First-principles data

We ran PBEsol on AlSb in F-43m (+1.5% uniaxial strain along [001]) (remark: without LO-TO splitting) and found that its highest zone-center phonon frequency is 310 cm⁻¹. When unstrained AlSb (F-43m) is measured, the highest zone-centre phonon is 319 cm⁻¹ (infrared reststrahlen reflectivity).

We ran PBEsol on KBMo2O8 in P-3m1 (P = 1.5 GPa) and found that its lattice constant a is 5.271 Å, its lattice constant c is 6.755 Å, its density is 3.778 g/cm³, its mean distance to the nearest neighbour is 1.784 Å and its mean distance from the B site to its 6 nearest neighbours is 1.676 Å.

We ran PET-OMat-S (machine-learned potential) on Cd2SnSe2Te in Imm2 (remark: without LO-TO splitting) and found that its highest zone-center phonon frequency is 122 cm⁻¹.

When KLaNb2O6 in P4/mmm (shear strain of +1.8% between the [001] and [100] directions) is calculated with PET-MAD-S 1.6 (machine-learned potential), the energy relative to the unstrained cell is 0.952 meV/atom and the shear stress is 1.231 GPa.

We ran PET-OMat-S (machine-learned potential) on Ga3PAs2 in Imm2 and found that its elastic Debye temperature is 342.7 K.

We ran PBEsol on YScTa2O8 in P2 (+0.8% uniaxial strain parallel to [010]) (remark: doubtful) and found that its mean electron effective mass is 1.72 electron masses.

When Hf7NbC4 in R3m is calculated with PBE, the formation energy is -0.68 eV per atom.

We ran LDA on LaCo2As2 in I4/mmm (+1.5% (001) biaxial strain) and found that its volume is 16.5 Å³ per atom. Measurements on unstrained LaCo2As2 (I4/mmm) find a volume of 17.21 Å³/atom (298 K, diffraction).